When Ca₂O₆TiW (space group C2/m) is calculated with HISS, the calculated band gap is 0.0 eV.
We ran optB88-vdW on AlV₃ (space group Cmcm) and found that its calculated band gap is 0.0 eV. Experiment gives AlV3 (A15, Pm-3n) a band gap of 0 eV (a metal, no gap).
When NiAs-type NbS (external pressure of 5 GPa) is calculated with MS2, the calculated band gap is 0.0 eV.
When AuNb (space group P4/mmm) (+1% equibiaxial strain in (001)) is calculated with HSE06 hybrid DFT, the calculated band gap is 0.0 eV.
We ran HSE12 on CaHHgP (space group R-3m) and found that its calculated band gap is 1.7 eV.
When Ba₃Bi₄Sc₂ (space group C2/m) (+0.75% equibiaxial strain in (100)) is calculated with HSE06 hybrid DFT, the calculated band gap is 0.8 eV.
When Ag₂S₄SnSr (space group I222) (uniaxial strain ∥ [010]: -2.4%) is calculated with DFT (PBEsol), the calculated band gap is 0.0 eV.
We ran HSE06 hybrid DFT on K3Na6SbAs2O12 (space group I222) (on the lattice of Rb3Na6SbAs2O12) and found that its calculated band gap is 4.7 eV.
When InNbO₈P₂ (space group C2/m) (external pressure of 9 GPa) is calculated with HSE06 hybrid DFT, the calculated band gap is 1.3 eV.
We ran r2SCAN+D3(BJ) on C₈H₂₀AsLiO₄ (space group C2/c) (external pressure of 9 GPa) and found that its calculated band gap is 0.3 eV.
When H₂SnSr₃ (space group Cmcm) is calculated with rev-vdW-DF2 (remark: doubtful: the gap is so narrow that the bands may be crossed or inverted), the calculated band gap is 0.1 eV.
When InB3N4 (space group Cm) is calculated with sX-LDA, the calculated band gap is 1.0 eV.
We ran HSE06 hybrid DFT on AlBa₂BrO₃ (space group P4/nmm) and found that its calculated band gap is 4.6 eV.
We ran TASK on Cu₂Se₃Si (space group Cc) (+1.5% equibiaxial strain in (010)) and found that its calculated band gap is 1.0 eV.
We ran r2SCAN meta-GGA on CdCuSc₃Si₂Zn₂ (space group Amm2) and found that its calculated band gap is 0.0 eV.
We ran SOGGA on ordered Sr₀.₅Ca₀.₅F₂ (space group Cmcm) and found that its calculated band gap is 5.4 eV.
We ran HSE06 hybrid DFT on Sr3V2O8 (space group C2) and found that its calculated band gap is 5.3 eV. Measurements on Sr3V2O8 (R-3m) find a band gap of 3.75 eV (powder, UV-vis diffuse reflectance).
When CuGa₂PS₂ (space group I-4m2) is calculated with r2SCANh, the calculated band gap is 1.5 eV.
When CuGe₂La₂Ni (space group P-6m2) (+2% (0001) biaxial strain, out-of-plane dimension fixed) is calculated with DFT (PBEsol), the calculated band gap is 0.0 eV.
We ran HLE17 on Pt₂TaV (space group P4/mmm) (at the lattice parameters of VCrPt₂) and found that its calculated band gap is 0.0 eV.
We ran r2SCANh on C₁₄H₁₄Cl₂N₂OZn (space group P-1) (external pressure of 2 GPa) and found that its calculated band gap is 2.5 eV.
We ran HSE06 hybrid DFT on AsCuIn₂Se₂ (space group I-4m2) and found that its calculated band gap is 0.5 eV.
We ran r2SCAN meta-GGA on Ni₂PdPt₂Ru (space group P4/mmm) (+2% equibiaxial strain in (001)) (remark: doubtful) and found that its calculated band gap is 0.0 eV.
When ordered Hf₀.₅Zr₀.₅N (space group C2/m) is calculated with r2SCAN meta-GGA, the calculated band gap is 0.0 eV.